DFT results

| crystal | symmetry | system | method | calculated E_g [eV] | observed |
|---|---|---|---|---|---|
| HfTlSe2Cl | P21/m, monoclinic | (010) surface plane, 11.3 Å slab | DFT-HSE06 | 2.37 | - |
| Mo6W3Nb2 | C2/m, monoclinic | (110) surface plane, 8.8 Å slab | DFT-r2SCAN | 0.00 | - |
| Al2Zn3Mg2 | C2/m, monoclinic | (100) surface plane, 9.1 Å slab | optB88-vdW | 0.00 | - |
| In3PAs2 | P-3m1, trigonal | (10-10) surface plane, 3.4 Å slab | HISS | 0.00 | bulk In3PAs2 (alloy, F-43m): band gap = 0.7 eV (0 K, transmission edge and photoluminescence) |